Calculated properties

crystal, space group, system, method, remark, result, lab value
HfPtS4, P2/m, +2.4% biaxial strain in the (100) plane, rev-vdW-DF2, -, first-shell Pt bond distance (max.) 2.453 Å; out-of-plane strain ε⊥ for the (100) orientation -2.208 %, -
Ni2GeSi, P21, -, DFT (PBEsol), doubtful: it includes the strain energy of another functional's geometry, enthalpy of formation -0.34 eV/atom, -
rock-salt ZrN, Fm3̄m, -, DFT (PBEsol), -, elastic constant C44 124.5 GPa, "C44 138 GPa (295 K, neutron scattering)"
LiAs, P4/mmm, -, revPBE, -, product of resistivity and electron mean free path along the c direction 23.49 10⁻¹⁶ Ω m², -
AlInPAs, Pmm2, under uniaxial strain of -0.5% in the [001] direction, DFT (PBEsol), -, strain energy Es 0.114 meV atom⁻¹; σ_uniaxial (tensile > 0) -0.298 GPa, -
NbSe₂, -, "atomically thin sheet, +0.5% in-plane uniaxial strain perpendicular to the shortest lattice vector", optB88-vdW, without LO-TO splitting, highest optical phonon frequency at Γ 282 cm-1, -
tetradymite-type Sb₂SeTe₂, -, -, MACE-MPA-0+D3(BJ) (machine-learned potential), without LO-TO splitting, highest optical phonon frequency at Γ 180 cm-1, "highest zone-centre phonon 168 cm⁻¹ (rhombohedral tetradymite-type, 300 K, polarised micro-Raman)"
SnPbBa₂O₆, Fm3̄m, -, DFT (r2SCAN), -, mean atomic volume 15.1 Å^3/atom, -
TiPbO₃, R32, in the PbSnO₃ lattice, hybrid DFT (HSE06), -, computed band gap Eg 1.63 eV, -
Ca2TiGeN4, I-4, -3% uniaxial strain along [100], PET-OMAD-S+D3(BJ) (machine-learned potential), -, strain energy Es -4.085 meV atom⁻¹; σ_uniaxial (tensile > 0) -3.810 GPa, -
CoHo₄Mg, F4̄3m, -, DFT (PBE), -, lattice parameter along the a axis 13.47 Å, -
Li₃AgH₈N₄, I4̄, -3% isotropic strain within the (001) plane, MACE-MPA-0+D3(BJ) (machine-learned potential), -, strain energy Es 2.768 meV atom⁻¹; mean biaxial stress (tension positive) -1.756 GPa, -
ordered AlP₀.₈As₀.₂, Imm2, -, HSE06@PBE, -, computed band gap Eg 2.11 eV, -
ordered Rb₀.₅K₀.₅Cl, P4/mmm, "under uniaxial strain of +1.5% in the [100] direction, other dimensions fixed", DFT (r2SCAN), without LO-TO splitting, highest optical phonon frequency at Γ 148 cm-1, -
Cs₃Cl₂Br, P6̄m2, -, PET-MAD-S 1.6 (machine-learned potential), -, bulk modulus K 14 GPa, -
Fe₂₀Dy₃As₆, Fm3̄m, -, DFT (PBE), -, lattice parameter along the a axis 11.78 Å, -
Cd₂RhW, Fm3̄m, -, DFT (PBEsol), -, computed band gap Eg 0.00 eV, -
TaMnBa₄O₈, Cmmm, -, PBE+U, -, mean atomic volume 16.2 Å^3/atom, -
Ir₇Fe₁₆Ti₆, Fm3̄m, -, DFT (PBE), -, enthalpy of formation -0.14 eV/atom, -
n = 3 Ruddlesden–Popper Ti₃Sr₄O₁₀, -, under uniaxial strain of -1.6% in the [100] direction, DFT (PBEsol), -, direction-averaged hole mass mh (harmonic mean) 1.436 mₑ; strain energy Es 2.934 meV atom⁻¹; σ_uniaxial (tensile > 0) -4.581 GPa, -
Cs2O, R-3m, "-3% biaxial strain in the (0001) plane, other dimensions held", HSE06@PBE, -, computed band gap Eg 1.98 eV, Cs2O (R-3m): band gap 2.0 eV (n-type)
CuSe, F4̄3m, -, DFT (PBEsol), -, mean atomic volume 19.8 Å^3/atom, CuSe (P63/mmc): volume 19.31 Å³/atom (diffraction)
Ta₂HfC₃, I4/mmm, -, MACE-MPA-0 (machine-learned potential), without LO-TO splitting, highest optical phonon frequency at Γ 640 cm-1, -
BaSiCS, -, atomically thin sheet, WC, doubtful, electron affinity χ 4.96 eV, -
Mn2NiCuSb2, R3m, -, DFT (PBE), -, density of states within about 0.2 eV of the Fermi energy 0.330 states/eV per atom; spin polarization around the Fermi energy 8.93 %; max. atomic spin moment ms 4.543 Bohr magnetons, -
ZnPbS₂, Cm, -, rev-vdW-DF2, -, average of the 5 shortest interatomic distances from the Zn site 2.818 Å, -
Bi₂GaZnHg, P2/m, -, PET-OMat-S (machine-learned potential), -, mean atomic volume 29.4 Å^3/atom, -
Cd2SSe, P-4m2, -, PBEsol+D3, -, lowest optical phonon frequency at Γ (imaginary shown as negative) 41.27 cm-1, -
Ga₄AlPAs₄, Cm, -, SevenNet-l3i5+D3(BJ) (machine-learned potential), -, bulk modulus K 69 GPa, -
Ta₂SnMgO₈, Amm2, "+1% equibiaxial strain in (010), other strain components zero", r2SCAN0, -, computed smallest direct gap 4.946 eV, -
In₂AlSc₅N₈, P2, -2.25% isotropic strain within the (001) plane, DFT (PBEsol), -, lattice parameter along the a axis 5.367 Å; b-axis length 6.163 Å; lattice parameter c 5.533 Å; crystal density 5.689 g/cm³; mean distance to the closest neighbouring atom 2.152 Å; minimum distance from In to its nearest neighbors 2.242 Å, -
Mo₃Ta₂ZrC₆, P2/m, -, DFT (PBE), -, computed band gap Eg 0.00 eV, -